When LaCm<sub>3</sub>O<sub>6</sub> [C2/m, No. 12] is calculated with DFT-HSE06, the computed band gap is 4.46 eV.
When scandium sesquichloride [C2/m, No. 12] is calculated with a fit to the RPA's screening (on r2SCAN's bands), the inverse screening length is 1.27 Å⁻¹.
When MgMnO<sub>2</sub> [P4/mmm, No. 123] is calculated with r2SCAN+U, the magnetic moment per atom is 0.00 μ_B/atom.
We ran r2SCAN+D4 on CNBr<sub>3</sub> [Pnma, No. 62] and found that its magnetic moment per atom is 0.00 μ_B/atom.
We ran r2SCAN+U on cesium trichlorocobaltate(II) [P6<sub>3</sub>/mmc, No. 194] and found that its maximum on-site magnetic moment is 2.67 Bohr magnetons, its net magnetization is 0.00 T and its energetic preference for ferromagnetism over the lowest-lying alternative ordering is -5 meV per magnetic atom. Experiment gives it an ordered moment of 3.11 μB (single crystal, for Co, neutron diffraction).
We ran DFT-PBEsol on RbNaPb<sub>2</sub>Se<sub>3</sub> [P-1, No. 2] and found that its atomic volume is 30.7 A^3/atom.
We ran DFT-r2SCAN on NiPCl<sub>7</sub> [P6<sub>3</sub>, No. 173] and found that its mass per unit volume is 2.37 g/cm3, its formation energy with respect to competing phases is 13 meV atom⁻¹ and its cohesive energy E<sub>c</sub> is 2.75 eV atom⁻¹.
We ran DFT-r2SCAN on ordered W<sub>0.8</sub>Mo<sub>0.2</sub>C [P-6m2, No. 187] and found that its magnetic moment per atom is 0.00 μ_B/atom.
We ran an optimally tuned hybrid with spin-orbit coupling on TlHg2ScF6 [Pmmm] and found that its computed band gap is 4.22 eV.
When LaAcAg2As4 [Cm] is calculated with DFT-r2SCAN, the computed band gap is 0.00 eV.
When NiVO<sub>4</sub> [C2/c, No. 15] is calculated with r2SCAN+U, the formation energy per atom is -1.70 eV atom⁻¹.
We ran r2SCAN+rVV10 on Sc<sub>3</sub>CNF<sub>2</sub> [P2/m, No. 10] and found that its K<sub>0</sub> is 78 GPa.